compound  space group  case  measured  method  remark  result
SrCaAu2Ga2  P-3m1  -  -  SevenNet-0 (machine-learned potential)  without LO-TO splitting  highest-frequency Γ mode without LO–TO splitting 174 cm⁻¹
I6PdSe2  P-1, #2  P = 4 GPa  -  rev-vdW-DF2  -  volume 31.4 A^3/atom
Fe6SiZn  P4/mmm, #123  -  -  r2SCAN  -  volume 11.7 A^3/atom
F6HHfNa  P1, #1  -  -  PBEsol  -  elastic Debye temperature θD 209.9 K
CGeTa2  R3m, #160  -  -  PET-OMat-S (machine-learned potential)  -  elastic constant C44 149.8 GPa; VRH Poisson's ratio 0.270; aggregate compressional wave velocity VP 5.291 km s⁻¹; vt (polycrystal) 2.969 km s⁻¹; elastic Debye temperature θD 406.0 K
RbCu2VS4  Ama2  +6.75% shear strain between [100] and [010]  unstrained RbCu2VS4 (Ama2): band gap = 1.45 eV (optical measurement)  HISS  -  theoretical lowest direct bandgap 2.651 eV; strain energy per atom 1.923 meV per atom; shear stress component 0.399 GPa
HfLuN  P-6m2, #187  -  -  rMS-RPBEl  -  formation energy -1.01 eV/atom
Br2Sr2Te  R-3m, #166  +2.25% axial strain along [0001] at fixed cross-section  -  mBEEF  -  theoretical lowest direct bandgap 4.043 eV